Crystal & Symmetry & Case & Functional & Remark & Computed electronic band gap [eV] & measured \\
\hline
HfWO4 & P-1 & (100) surface, 5.0 Å film & r2SCAN & - & 0.6 & - \\
lithium gallium disulfide & - & (11-20)-cut slab, about 8 Å thick (on the ordered crystal's own axes) & PBE+D3(BJ) & - & 2.2 & - \\
L12 Zr3Al (111) surface & - & 7.6 Å film & LDA & - & 0.0 & bulk Zr3Al (Pm-3m): band gap = 0 eV (a metal, no gap) \\
pyrite-type platinum diphosphide (001) surface & - & 11.4 Å film & HSE06 & doubtful: the step to a band edge, which was taken from another method's bands, may not hold here & 0.5 & - \\
In2SeS & R3m, #160 & - & PBE0@PBE & - & 1.7 & - \\
disilicon dinitride oxide & - & (010)-cut slab, about 8 Å thick & r2SCAN+D3(BJ) & - & 3.6 & - \\
RuCoNi & P21/m & (001) surface, 12.3 Å film & r2SCAN+rVV10 & - & 0.0 & - \\
Co2HfSi2 (100) surface & I4/mmm, #139 & 3.7 Å film & WC & - & 0.0 & - \\
TiSnSi2O8 & P3m1, #156 & - & HSE06 & - & 5.3 & - \\
Ge3Si3N8 & Pm, #6 & - & PBE+D2 & - & 3.1 & - \\
corundum divanadium trioxide (0001) surface & - & 7.1 Å film & PBEsol & doubtful & 0.0 & bulk V2O3 (phase not stated): band gap = 0.66 eV (low-temperature insulating phase) \\
SnGeSb4Te8 & C2/m, #12 & 2D sheet, 1 layer & HSE06@PBE & - & 0.9 & - \\
Bi8Te5Se & P2/m, #10 & - & PBE+D3 & - & 0.0 & - \\
GaAlSiO5 & Pc, #7 & - & HSEsol & - & 5.5 & - \\
rock-salt calcium monoselenide & Fm-3m, #225 & - & HSE06@PBE & - & 3.1 & band gap = 3.85 eV \\
elemental chromium & - & (001)-cut slab, about 10 Å thick & PBE & doubtful & 0.0 & - \\
InAl2P3 & P3m1, #156 & - & GLLB-SC & - & 2.3 & - \\
2H-aluminium nitride (10-10) surface & - & 5.4 Å film & SCAN & - & 3.0 & bulk AlN (wurtzite, P63mc): band gap = 6.0 eV (300 K) \\
SnSi3 & Cm, #8 & - & HSE06 & - & 0.7 & - \\
1T-stannic selenide & P-3m1, #164 & 2D sheet, 1 layer & PBE+D3 & - & 0.8 & bulk SnSe2 (CdI2 type (C6), P-3m1): band gap = 1.0 eV (indirect) \\
rhombohedral SbI3 & R-3 & sheet, 2 layers & HSE06@PBE & - & 2.7 & bulk SbI3 (R-3): band gap = 2.2 eV \\
wurtzite cadmium monosulfide (11-20) surface & - & 10.3 Å film & HSE06@PBE & - & 2.7 & bulk CdS (wurtzite, P63mc): band gap = 2.42 eV (at Γ) \\
NbV & - & (010)-cut slab, about 14 Å thick ({110} on the underlying cubic axes), with Ti for the outermost V & PBE & - & 0.0 & - \\
Mg3Au & P6_3/mmc, #194 & - & LDA & - & 0.0 & - \\